Calculated properties

Ba4HIN2 (space group R-3m), on the lattice of Ba4N2HBr / HSE / calculated smallest valence-to-conduction band gap at the same k-point 1.942 eV
MgHfIrGa (space group F-43m) / rSCAN / calculated smallest valence-to-conduction band gap at the same k-point 1.426 eV
Bi2Ti4O11 (space group C2/m) / HSE12 / calculated smallest valence-to-conduction band gap at the same k-point 4.466 eV
BaF3Fr (space group R3c) / optB86b-vdW / calculated smallest valence-to-conduction band gap at the same k-point 5.414 eV
stannite Cu2GeSe4Zn, +3.6% shear strain between [001] and [100] / mBJ / calculated smallest valence-to-conduction band gap at the same k-point 0.447 eV [experimental value: unstrained Cu2GeSe4Zn (I-4): band gap 1.38 eV (powder, diffuse reflectance)]
AlGa2N3 (space group P3m1), +2% uniaxial strain along [0001] / DD-r²SCANH / calculated smallest valence-to-conduction band gap at the same k-point 3.945 eV [experimental value: AlGa2N3 (alloy, P63mc): band gap 4.09 eV (film, photoluminescence peak)]
LaLuSe3 (space group Pnma) / DD-RSH-CAM / calculated smallest valence-to-conduction band gap at the same k-point 3.296 eV
MgS5Zn4 (space group I-4) / B3PW91 / calculated smallest valence-to-conduction band gap at the same k-point 3.875 eV
Mg2STe (space group P3m1) / r²SCAN+SOC / calculated smallest valence-to-conduction band gap at the same k-point 1.861 eV
AlNbO4 (space group F-43m) / PBE0-1/3 / calculated smallest valence-to-conduction band gap at the same k-point 8.122 eV
chalcopyrite BCuSe2 (space group I-42d), -3% biaxial strain in the (100) plane / r²SCAN / calculated smallest valence-to-conduction band gap at the same k-point 1.520 eV
GaIn3Se4 (space group R3m), +3% biaxial strain in the (0001) plane / HISS / calculated smallest valence-to-conduction band gap at the same k-point 0.817 eV
Ga2AlBP4 (space group R3m), on the lattice of Ga2AlBAs4 / r²SCAN / calculated smallest valence-to-conduction band gap at the same k-point 0.860 eV
rock-salt MgO / QSGW / calculated smallest valence-to-conduction band gap at the same k-point 8.993 eV [experimental value: band gap 7.5 eV (cubic)]
ScRhZn4 (space group F-43m), +2.4% uniaxial strain along [001] / TASK / calculated smallest valence-to-conduction band gap at the same k-point 0.696 eV
LiNPb (space group P6_3mc) / HSE / calculated smallest valence-to-conduction band gap at the same k-point 1.885 eV
AgSSeY (space group Cmm2) / HSE / calculated smallest valence-to-conduction band gap at the same k-point 1.839 eV / hole effective mass (harmonic mean over directions) 0.550 m0
SrSe2 (space group C2/c) / r²SCAN / calculated smallest valence-to-conduction band gap at the same k-point 0.963 eV
Cu4GeHg2S8Si (space group Pm), +1% uniaxial strain along [100], other dimensions held / HSE / calculated smallest valence-to-conduction band gap at the same k-point 1.439 eV / E(ε) − E(0) 0.860 meV/atom / longitudinal stress in uniaxial tension (+) or compression (−) 1.368 GPa
CaMg2Se3 (space group P-3m1) / HSE / calculated smallest valence-to-conduction band gap at the same k-point 3.463 eV
BiGaSe (space group P2_1/m) / LDA / calculated smallest valence-to-conduction band gap at the same k-point 0.406 eV
Ba3Bi4O9 (space group R32) / DD-r²SCANH+SOC / calculated smallest valence-to-conduction band gap at the same k-point 1.937 eV
AgBO2 (space group C2/m) / LDA / calculated smallest valence-to-conduction band gap at the same k-point 1.741 eV
GeN4Si2 (space group Fd-3m), at 5 GPa / HSE / calculated smallest valence-to-conduction band gap at the same k-point 4.907 eV